Cd3Sn (Pm-3m) was studied in DFT-PBEsol (remark: without LO-TO splitting), where its highest Γ-point phonon frequency equals 116 1/cm.

Within DFT-HSE06, InAl$_{5}$As$_{3}$P$_{3}$ (P3m1) ((0001) in-plane biaxial strain of -2%) (remark: without LO-TO splitting) is found to have a highest Γ-point phonon frequency of 477 1/cm.

Cs$_{3}$Au$_{3}$P$_{2}$ (R-3m) (+2.25% uniaxial strain parallel to [11-20]) was studied in DFT-r2SCAN (remark: without LO-TO splitting), where its highest Γ-point phonon frequency equals 306 1/cm.

MoPt2-type VPt$_{2}$ ((010) in-plane biaxial strain of -1.5%) was studied in HSEsol (remark: without LO-TO splitting), where its highest Γ-point phonon frequency equals 250 1/cm.

Within PET-OMAD-S (machine-learned potential), In$_{5}$Ga$_{2}$N$_{7}$ (R3m) (remark: without LO-TO splitting) is found to have a highest Γ-point phonon frequency of 652 1/cm.

SbSe (P-3m1) was studied in DFT (LDA) (remark: without LO-TO splitting), where its highest Γ-point phonon frequency equals 201 1/cm.

Ta$_{2}$Al (I4/mmm) was studied in DFT-HSE06 (remark: without LO-TO splitting), where its highest Γ-point phonon frequency equals 307 1/cm.

NbAgCu4 (F-43m) was studied in DFT-PBEsol (remark: without LO-TO splitting), where its highest Γ-point phonon frequency equals 364 1/cm.

When InTaO4 (P2/c) is measured, the highest zone-centre phonon is 829 cm⁻¹ (powder, Raman scattering). Within DFT-r2SCAN, wolframite-type indium tantalate (remark: without LO-TO splitting) is found to have a highest Γ-point phonon frequency of 820 1/cm.

ordered In$_{0.375}$Ga$_{0.625}$P$_{0.25}$As$_{0.75}$ (R3m) (sheared by +1.2% between the [1-100] and [0001] axes) was studied in DFT-PBEsol (remark: without LO-TO splitting), where its highest Γ-point phonon frequency equals 348 1/cm.

NaCa$_{2}$AsO (P4/mmm) was studied in PET-OMAD-S+D3(BJ) (machine-learned potential) (remark: without LO-TO splitting), where its highest Γ-point phonon frequency equals 492 1/cm.

Measurements on unstrained Li2O (antifluorite, Fm-3m) find a highest zone-centre phonon of 520 cm⁻¹ (powder, Raman spectroscopy). Within DFT-r2SCAN, anticotunnite lithium oxide (uniaxially strained by +1% along [010], zero transverse strain) (remark: without LO-TO splitting) is found to have a highest Γ-point phonon frequency of 681 1/cm.

ZrSnSe$_{4}$ (C2/m) was studied in r2SCAN+rVV10 (remark: without LO-TO splitting), where its highest Γ-point phonon frequency equals 251 1/cm.

As measured, unstrained Cu2ZnSnSe4 (I-4) has a highest zone-centre phonon of 236 cm⁻¹ (powder, Raman). Within DFT-PBEsol, kesterite-type CZTSe ((100) in-plane biaxial strain of +0.5%) (remark: without LO-TO splitting) is found to have a highest Γ-point phonon frequency of 221 1/cm.

Within DFT-PBEsol, LaGa$_{6}$ (P4/mmm) (remark: without LO-TO splitting) is found to have a highest Γ-point phonon frequency of 273 1/cm.

Within DFT-r2SCAN, Cd2MnS3 (P63mc) (+3% biaxial strain in the (11-20) plane) (remark: not the ground state; without LO-TO splitting) is found to have a highest Γ-point phonon frequency of 312 1/cm.

Within DFT-PBEsol, NaAlS2 (I-4m2) (remark: without LO-TO splitting) is found to have a highest Γ-point phonon frequency of 507 1/cm.

CdZn$_{2}$Se$_{3}$ (P3m1) (under an applied pressure of 3 GPa) was studied in DFT-HSE06 (remark: without LO-TO splitting), where its highest Γ-point phonon frequency equals 241 1/cm.

ilmenite cadmium metastannate was studied in DFT-PBEsol (remark: without LO-TO splitting), where its highest Γ-point phonon frequency equals 596 1/cm.

Cu$_{10}$InSn (C2/m) ((010)-plane biaxial strain: -2.4%, cell clamped out of plane) was studied in DFT-r2SCAN (remark: without LO-TO splitting), where its highest Γ-point phonon frequency equals 265 1/cm.

Within DFT-r2SCAN, Li$_{2}$MgCl$_{2}$Br$_{2}$ (Cmmm) (remark: without LO-TO splitting) is found to have a highest Γ-point phonon frequency of 352 1/cm.

Within DFT-PBEsol, Li$_{2}$GeSe$_{2}$Te (Imm2) ((001) in-plane biaxial strain of +3%) (remark: without LO-TO splitting) is found to have a highest Γ-point phonon frequency of 365 1/cm.

NaO3 (P21) was studied in DFT-r2SCAN (remark: without LO-TO splitting), where its highest Γ-point phonon frequency equals 1083 1/cm.

FePS (P2$_{1}$/c) was studied in DFT-r2SCAN (remark: without LO-TO splitting), where its highest Γ-point phonon frequency equals 482 1/cm.

Sr2SnO4 (Cmce) (-3% biaxial strain in the (100) plane) was studied in DFT-r2SCAN (remark: without LO-TO splitting), where its highest Γ-point phonon frequency equals 792 1/cm.

1T-PtSe2 (P-3m1) (+1.5% uniaxial strain along [11-20], other dimensions held) was studied in vdW-DF2 (remark: without LO-TO splitting), where its highest Γ-point phonon frequency equals 196 1/cm.

Within DFT-PBEsol, SrMn$_{2}$Sb$_{2}$ (P-3m1) ((0001) in-plane biaxial strain of -2%) (remark: not the ground state; without LO-TO splitting) is found to have a highest Γ-point phonon frequency of 244 1/cm.

wurtzite-derived zinc silicon nitride (sheared by +3.6% between the [001] and [100] axes) was studied in DFT-r2SCAN (remark: without LO-TO splitting), where its highest Γ-point phonon frequency equals 947 1/cm.

Pb3HgSeTe3 (Amm2) was studied in DFT-PBEsol (remark: without LO-TO splitting), where its highest Γ-point phonon frequency equals 142 1/cm.

Within DFT-r2SCAN, ZrTa$_{2}$Pd$_{3}$Zn$_{6}$ (Imm2) (remark: without LO-TO splitting) is found to have a highest Γ-point phonon frequency of 224 1/cm.

MoSi$_{5}$Sn$_{6}$ (P3m1) was studied in MACE-MPA-0 (machine-learned potential) (remark: without LO-TO splitting), where its highest Γ-point phonon frequency equals 313 1/cm.

ordered Ga$_{0.5}$Al$_{0.5}$P (R3m) ((0001) in-plane biaxial strain of -0.75%) was studied in N12 (remark: without LO-TO splitting), where its highest Γ-point phonon frequency equals 456 1/cm.